Computed values

r2SCAN meta-GGA gives NbMn<sub>2</sub>Co<sub>4</sub>Sb<sub>4</sub> [P4/mmm] a largest atomic moment of 4.00 μB, a magnetisation of 0.63 T, a size of the spin polarisation at Fermi level of 27 % and a lead of parallel spins over the best other order of 30 meV per magnetic atom.
HSE06 hybrid DFT gives NaNbN<sub>2</sub> [R3] a theoretical band gap of 3.29 eV.
r2SCAN+rVV10 predicts that BiRu<sub>3</sub>O<sub>9</sub> [R-3] has a volume of 12.7 Å³/atom.
HSE06 hybrid DFT gives calcite-type InBO<sub>3</sub> a theoretical least direct gap of 5.21 eV, a theoretical band gap with spin-orbit coupling of 4.71 eV, a density of 5.50 g/cm³ and an energy above competing phases of -81 meV/atom. In the lab, InBO3 (R-3c) shows a band gap of 5.4 eV (powder).
r2SCAN+U gives CsCu<sub>3</sub>Co<sub>4</sub>Mn<sub>2</sub>O<sub>12</sub> [C2/m] a formation energy of a 5 nm particle of -1.296 eV per atom.
r2SCAN meta-GGA gives Mg2Ni9O13 [Cm] (remark: the magnetic order is undecided) a largest atomic moment of 1.63 μB, a magnetisation of 0.00 T, a size of the spin polarisation at Fermi level of 56 % and a lead of parallel spins over the best other order of -42 meV per magnetic atom.
r2SCAN meta-GGA gives Li2Ta7C6N2 [P-3m1] an energy of formation of -0.78 eV/atom.
HSE06 hybrid DFT gives ZnBe<sub>6</sub>O<sub>7</sub> [R3] a theoretical band gap of 7.37 eV.
PET-MAD corrected by r2SCAN+U, by classical dynamics predicts that ordered Hf<sub>0.5</sub>Ti<sub>0.5</sub>O<sub>2</sub> [Pmma] (element: O, temperature: 1200, vacancies: 2) (remark: perhaps an upper limit, from simulated cells that differ widely) has a log10 of O's tracer diffusion coefficient (or its upper limit) at 1200 K with 2% of its sites empty, in dynamics under a potential corrected by DFT of -7.08 cm²/s.
r2SCAN meta-GGA gives Al2CS [P-4m2] a bulk modulus of 122 GPa.
r2SCAN meta-GGA gives the (10-10) surface of Ba3InRu2O9 [P63/mmc] an ionization energy of 4.13 eV.
r2SCAN meta-GGA gives the (121) surface of RbTiO3 [P-1] a surface energy of 0.39 J/m2.